First-principles data

Calculations on the (010) surface of K2Au2GeSe4 in Fddd, #70 (14.0 Å thick film) with HSE06@PBE yield a computed band gap of 2.22 eV.
Calculations on the (001) surface of scheelite-type barium tungstate in I41/a, #88 (6.5 Å thick film) with HSE06@PBE yield a computed band gap of 6.40 eV.
Calculations on the (100) surface of SnSi2Ge3 in Pmn21, #31 (4.0 Å slab, dangling bonds saturated with H) with DFT-HSE06 yield a computed band gap of 2.80 eV.
With DFT (LDA), we obtain for a sheet of α-germanium selenide in Pnma, #62 (2 layers thick) a computed band gap of 0.93 eV. In the lab, GeSe (Pnma) shows a band gap of 1.26 eV (nanostructure, 4 layers, diffuse reflectance).
With DFT-HSE06, we obtain for the (11-20) surface of ordered Mg0.5Cd0.5S in P3m1, #156 (4.1 Å thick film) a computed band gap of 3.93 eV.
Calculations on a (110) film of boron phosphide (ca. 10 Å thick, outermost phosphorus exchanged for arsenic) with LAK yield a computed band gap of 0.95 eV.
Calculations on the (110) surface of Ga2Al2PN3 in Fmm2 (11.9 Å film) with HSE06@PBE yield a computed band gap of 1.72 eV.
Calculations on a sheet of MgCdCl2Br2 in Cm, #8 (1L nanosheet) with RPBE+D3 yield a computed band gap of 3.76 eV.
With PBE+D3(BJ), we obtain for a sheet of VTeSe in P3m1, #156 (3 layers thick) a computed band gap of 0.00 eV.
With PBEsol0, we obtain for chalcopyrite CuBSe2 a computed band gap of 2.98 eV.
Calculations on ReWS2Se2 in P-6m2, #187 with optB88-vdW yield a computed band gap of 0.00 eV.
With AM05, we obtain for the (100) surface of GaAl2P2N in Imm2 (9.0 Å film) a computed band gap of 0.81 eV.